DFT results

Calculations on WMo<sub>2</sub>VSe<sub>8</sub> (tungsten molybdenum vanadium selenide) (#187) (+0.5% biaxial strain in the (0001) plane) with PBE+D3(BJ) yield a computed band gap of 0.0 eV. Calculations on TiHf2C2N (I4mm) (-4.5% uniaxial strain along [110]) with MACE-MPA-0 (machine-learned potential) yield a volume of 11 Å³/atom. With PBE, we obtain for NiSi<sub>2</sub> (nickel silicide) (#225) (at 16 GPa) a volume of 12 Å³/atom. Measurements on NiSi2 (Fm-3m) at ambient pressure find a volume of 13.17 Å³/atom (diffraction). Calculations on LaNi2Ge2 (I4/mmm) (+1% uniaxial strain along [001]) with PET-OMat-S (machine-learned potential) (remark: without LO-TO splitting) yield a highest zone-center phonon of 233 cm-1. Calculations on Hf6AlC7 (R-3m) with SevenNet-0 (machine-learned potential) (remark: without LO-TO splitting) yield a highest zone-center phonon of 737 cm-1. Calculations on intermetallic Ag<sub>2</sub>CdPb (#216) with PBEsol yield a computed band gap of 0.0 eV. With MACE-MPA-0 (machine-learned potential), we obtain for InGa<sub>2</sub>AlO<sub>6</sub> (indium gallium aluminum oxide) (#8) (+0.8% biaxial strain in the (001) plane) a volume of 12 Å³/atom. Calculations on ordered W<sub>0.5</sub>Mo<sub>0.5</sub>O<sub>3</sub> (#35) (at 9 GPa) with r²SCAN (remark: doubtful) yield a hole mass (harmonic mean over directions) of 1.709 m_e. Calculations on Na<sub>2</sub>PdC<sub>2</sub> (sodium palladium carbide) (#164) (at 10 GPa) with BLYP yield a volume of 16 Å³/atom. Calculations on ScCa2TaO6 (Pmm2) (on the lattice of ScPb2TaO6) with HSE06 yield a computed smallest direct gap of 4.479 eV. Calculations on Au5As (R32) with PBEsol yield a formation energy of 0.1 eV/atom. Calculations on t-HfO<sub>2</sub> with CHGNet 0.3.0+D3(BJ) (machine-learned potential) yield a volume of 11 Å³/atom. As measured, HfO2 (P21/c) has a volume of 11.53 Å³/atom (diffraction). Calculations on K<sub>3</sub>P (potassium phosphide) (#194) with PBE0 yield a computed smallest direct gap of 1.543 eV. With PBE, we obtain for CdZnH<sub>2</sub>F<sub>2</sub> (#65) (at 15 GPa) a computed band gap of 0.4 eV. Calculations on ZrTaInC (zirconium tantalum indium carbide) (#187) with PBEsol yield a density of states within about 0.2 eV of the Fermi level of 0.342 states/eV per atom. Calculations on VTaSi<sub>2</sub> (vanadium tantalum silicide) (#47) (at 5 GPa) with PET-OMAD-S (machine-learned potential) yield a volume of 14 Å³/atom. Calculations on LiBeAs (lithium beryllium arsenide) (#129) with PBE yield a shear modulus (Hill average) of 34.11 GPa, a Young's modulus (Hill average) of 84.68 GPa, an elastic constant C11 of 152.1 GPa, an elastic constant C12 of 6.46 GPa and an elastic constant C13 of 21.44 GPa. Calculations on KTaO<sub>3</sub> (potassium tantalum oxide) (#38) with SevenNet-l3i5 (machine-learned potential) yield a volume of 13 Å³/atom. Measurements on KTaO3 (Pm-3m) find a volume of 12.69 Å³/atom (298 K, diffraction). With WC, we obtain for W<sub>2</sub>GeSiO<sub>8</sub> (#12) (remark: doubtful: it includes the strain energy of another functional's geometry) a formation energy of -2.0 eV/atom. With rev-vdW-DF2, we obtain for MoCrS<sub>2</sub>Se<sub>2</sub> (#156) (+1.2% biaxial strain in the (0001) plane) an energy relative to the unstrained cell of 3.082 meV/atom and a mean in-plane stress, positive in tension of 2.396 GPa. Calculations on Sr<sub>2</sub>LaNbO<sub>6</sub> (strontium lanthanum niobium oxide) (#123) with LAK yield a volume of 17 Å³/atom. With PBE, we obtain for Cd<sub>3</sub>Se<sub>2</sub>Te (#36) (-1.2% uniaxial strain along [100]) a computed smallest direct gap of 0.660 eV. Calculations on RbYOTe (Pmm2) (-0.75% biaxial strain in the (001) plane) with HSE06 yield a computed smallest direct gap of 0.855 eV. With r²SCAN, we obtain for TlAg<sub>3</sub>Se<sub>2</sub> (thallium silver selenide) (#12) (-1.6% biaxial strain in the (001) plane) a volume of 24 Å³/atom.